First-principles data

| crystal | symmetry | case | theory | result | experiment |
|---|---|---|---|---|---|
| BaSr2Pt3 | P-62m | - | r²SCAN+rVV10 | magnetic moment per atom 0.0 μB/atom | - |
| Mg2SiO4 | Fd-3m | (110) surface | DFT (r2SCAN) | surface formation energy 1.9 J m⁻² | - |
| BiICl2 | P-1 | - | DFT (r2SCAN) | effective hole mass m_h* along the direction of largest mass 3.92 m_0; VB1–VB2 splitting at the VBM 0.27 eV; minimum interband spacing to the next-higher band over near-edge electron states 0.27 eV; minimum splitting between the top two valence bands near the VBM 0.10 eV | - |
| CHCl2I as modeled | - | - | Quantum ESPRESSO (B86bPBE-XDM) | molar lattice energy 50.0 kJ/mol; molar specific volume 71.3 cm³/mol; ρ 2.96 g/cc | - |
| GaIn3AsSb3 on +0%-strained InAs (cation first) | - | - | DFT (PBEsol) | absolute barrier strain 3.50 % | - |
| PtPb | P63/mmc | (10-10) surface | PET-MAD (on structures that it relaxed, not DFT) | E_a(H2S(g) dissociative adsorption, MLIP//MLIP) 0.00 eV; energy barrier for H2S(ads) dissociation from a machine learning force field (MLFF), with structures optimised by the same model 0.26 eV | - |
| SrCu2Si | P63/mmc | - | r²SCAN+rVV10 | magnetic moment per atom 0.0 μB/atom | - |
| GeS | Cmc21 | - | r²SCAN+D4 | atomic volume 22 Å³ per atom | GeS (Pnma): volume 20.48 Å³/atom (diffraction) |
| WSe2 with 5% WS2, doped with 10^20.61 cm⁻³ Ta, grown at 1100 °C with anion share 0.8 | - | - | HSE06 defect energies with mass action | log10 p (cm^-3) 20.61; supersaturation of the dopant -0.167 eV | - |
| MgO: MgO with 1 B and 2 H added, and 1 Mg removed, in charge state +1, structure 260bcf | - | - | Our DFT code (PBEsol) | energy difference ΔE with respect to the starting configuration -3.44 eV | - |
| CsPt4Zn2(001) | P4/mmm | different surface termination | DFT (PBE) | surface formation energy 0.6 J m⁻² | - |
| spinel Y2MgTe4 | - | H_i | the study of a defect (r²SCAN+rVV10, against HSE06's band edges) | formation energy of the defect with the Fermi level at mid-gap, under growth conditions that favour it 1.59 eV | - |